{"compound": "C8O4Se2", "space_group": "Pnnm", "method": "rVV10", "atomic volume [Å³ per atom]": 14.7, "measured": "volume = 15.39 Å³/atom (diffraction)"}
{"compound": "body-centered tetragonal NbO2", "space_group": "I4_1/a", "system": "+0.5% isotropic strain within the (001) plane", "method": "r2SCAN", "elastic strain energy [meV atom⁻¹]": 0.679, "mean in-plane stress σ∥ (positive = tensile) [GPa]": 1.849}
{"compound": "Mn2Fe3Sn3", "space_group": "Pmmm", "method": "PBEsol", "atomic volume [Å³ per atom]": 14.7}
{"compound": "scandium selenide (Sc2Se3)", "space_group": "Fddd", "system": "under uniaxial strain of -1.5% in the [001] direction", "method": "r2SCAN", "longest Se–X distance (X = first-shell neighbor) [Å]": 2.727, "average transverse strain [%]": 0.345}
{"compound": "Sr4Ru2CoNiSi4", "space_group": "Fmm2", "method": "r2SCAN", "DOS near EF (about ±0.4 eV) [states/eV per atom]": 0.537}
{"compound": "Ti5WRu4", "space_group": "P4/mmm", "method": "r2SCAN", "DOS near EF (about ±0.2 eV) [states/eV per atom]": 0.411}
{"compound": "CoPS", "space_group": "P2_1/c", "method": "LAK", "calculated band gap Eg [eV]": 0.89, "measured": "CoPS (pyrite-type derivative, tetragonal): band gap = 0.4 eV (298 K)"}
{"compound": "magnesium germanide (Mg2Ge3)", "space_group": "Pnnm", "method": "HLE17", "calculated band gap Eg [eV]": 0.00}
{"compound": "barium platinum nickel antimonide (Ba2PtNiSb2)", "space_group": "P-6m2", "method": "PBEsol", "lattice parameter a [Å]": 4.465, "c lattice constant [Å]": 9.761, "density [g/cm³]": 7.606, "average nearest-neighbor distance [Å]": 2.898}
{"compound": "Ni2Nb2Si3Ge", "space_group": "P4mm", "method": "r2SCAN", "DOS near EF (about ±0.2 eV) [states/eV per atom]": 0.527}
{"compound": "barium cobalt gold nitride (Ba2CoAuN)", "space_group": "P4/mmm", "method": "MS0", "atomic volume [Å³ per atom]": 23.3}
{"compound": "Ag2Al2STe3", "space_group": "Pc", "system": "P1 order with 42% unlike pairs", "method": "PET-OMat-S (machine-learned potential)", "G_Hill [GPa]": 16.57, "VRH Young's modulus [GPa]": 44.09, "highest Gamma-point phonon wavenumber of the calculated cell [cm-1]": 387.7, "configurational energy (C2 ordering taken as zero) [meV atom⁻¹]": 7.305, "Voigt-Reuss-Hill Poisson ratio ν_VRH": 0.331, "polycrystalline longitudinal elastic wave velocity vl [km/s]": 3.643}
{"compound": "Hf4Sb2AsP", "space_group": "P-3m1", "method": "HISS", "calculated band gap Eg [eV]": 0.00}
{"compound": "magnesium beryllium nickel oxide (Mg5BeNiO8)", "space_group": "Immm", "method": "HSE06", "ΔEf [eV atom⁻¹]": -2.31}
{"compound": "intermetallic PtCu15", "space_group": "P-6m2", "method": "optPBE-vdW", "DOS near EF (about ±0.4 eV) [states/eV per atom]": 0.349}
{"compound": "hafnium tantalum tin selenide (HfTaSnSe6)", "space_group": "P3m1", "method": "r²SCAN+D3(BJ)", "atomic volume [Å³ per atom]": 24.4}
{"compound": "lutetium iron silicide (LuFeSi)", "space_group": "P4/nmm", "method": "mBEEF", "atomic volume [Å³ per atom]": 16.1}
{"compound": "antiperovskite Yb3AlC", "method": "PBEsol", "remark": "doubtful: two programs disagree under PBEsol", "atomic volume [Å³ per atom]": 23.7}
{"compound": "Tl3SbF6", "space_group": "R3", "method": "HSE06+BSE", "binding energy of the first direct exciton [eV]": 0.773, "energy of the lowest optically active exciton [eV]": 3.933, "real part of the complex refractive index at 589 nm with excitonic effects": 2.117}
{"compound": "intermetallic Zr6MnSn2", "space_group": "P-62m", "system": "at a pressure of 4 GPa", "method": "PBEsol", "calculated band gap Eg [eV]": 0.00}
{"compound": "LiLuCl4", "space_group": "I41/a", "method": "LDA", "remark": "doubtful", "directional harmonic mean hole mass ⟨1/mh*⟩⁻¹ [m₀]": 1.691}
{"compound": "intermetallic Mg2Al", "space_group": "P2_1/m", "method": "LDA (VWN)", "DOS near EF (about ±0.2 eV) [states/eV per atom]": 0.448}
{"compound": "La4Sn2O", "space_group": "I4/mmm", "method": "BEEF-vdW", "remark": "doubtful: it includes the strain energy of another functional's geometry", "ΔEf [eV atom⁻¹]": -1.32}
{"compound": "intermetallic Ta2Ag", "space_group": "Fmmm", "method": "HSE06", "remark": "doubtful: it includes the strain energy of another functional's geometry", "ΔEf [eV atom⁻¹]": 0.15}